DFT results

Q: What does HSE06 give for MgZrSe2 (P63/mmc, No. 194)?
A: The formation energy is -1.42 eV per atom.

Q: What does LAK give for post-perovskite MgGeO3 (Cmcm)?
A: The computed smallest direct gap is 4.099 eV.
Experimentally, MgGeO3 (Pbca) has an optical gap of 5.68 eV (polycrystal, 295 K, diffuse reflectance).

Task: estimate the r2SCAN+rVV10 result for Ni3AgSn3 (Cm, No. 8) (on the lattice of Ni3CuSn3).
Answer: density of states within about 0.2 eV of the Fermi level 0.486 states/eV per atom

Task: estimate the PET-MAD-S 1.6 (machine-learned potential) result for C7Si5 (Pm, No. 6).
Answer: shear modulus (Hill average) 190.5 GPa, Young's modulus (Hill average) 443.9 GPa, Poisson's ratio (Hill average) 0.165, longitudinal speed of sound in a polycrystal 11.95 km/s, transverse speed of sound in a polycrystal 7.564 km/s and elastic Debye temperature 1177 K